DFT results

- B2 AuLi, +3% equibiaxial strain in (111): PW91 volume 16.2 Å³ per atom
- Ti2AgIn (P4mm): PET-OMat-S (machine-learned potential) volume 18.5 Å³ per atom
- wurtzite-derived MgGeN₂: r2SCAN+D3(BJ) volume 11.7 Å³ per atom
- Mo₄SSe₇ (P3m1, trigonal), -2% equibiaxial strain in (0001): HSE06@PBE computed smallest direct gap 1.616 eV
- MoPI (P-6m2): rev-vdW-DF2 density of states within about 0.2 eV of the Fermi level 0.802 states/eV per atom, spin polarisation near the Fermi level 51.94 %, largest spin moment on one atom 1.521 μB
- AlNbN₂ (P3m1, trigonal), at 12 GPa: PBE volume 11.4 Å³ per atom
- InGaCu₂O₄ (P3̄m1, trigonal): GW (G0W0@PBE) computed band gap 1.59 eV
- AlBNAs (P3m1), at 5 GPa: PBE lattice constant a 3.236 Å, lattice constant c 5.400 Å, density 4.297 g/cm³, mean distance to the nearest neighbour 1.789 Å, mean distance from the As site to its 3 nearest neighbours 2.049 Å
- Rb₃NaH₄ (Pmmm, orthorhombic), Pmmm-ordered: HSE06@PBE computed band gap 3.32 eV
- Mo (Im-3m): PBEsol volume 15.3 Å³ per atom; vs measured: volume 15.59 Å³/atom (diffraction)
- NiPtRu₂Ge₄ (Pm, monoclinic), +0.8% equibiaxial strain in (001): MACE-MPA-0+D3(BJ) (machine-learned potential) volume 14.8 Å³ per atom
- TiMgO₃ (C2/m, monoclinic): PBE lattice constant a 12.60 Å, lattice constant b 3.054 Å, lattice constant c 6.144 Å, density 3.502 g/cm³, mean distance to the nearest neighbour 1.904 Å, β of the conventional cell 105.4 °; vs measured: TiMgO3 (rhombohedral, R-3): density 3.84 g/cm³